First-principles data

PW91 gives Mg2Cd3Te5 (Imm2) (on the lattice of Mg2Zn3Te5) a theoretical direct gap E_g,dir of 1.789 eV. Measurements on Cd0.6Mg0.4Te (alloy, F-43m) find a band gap of 2.35 eV (film, 5 K).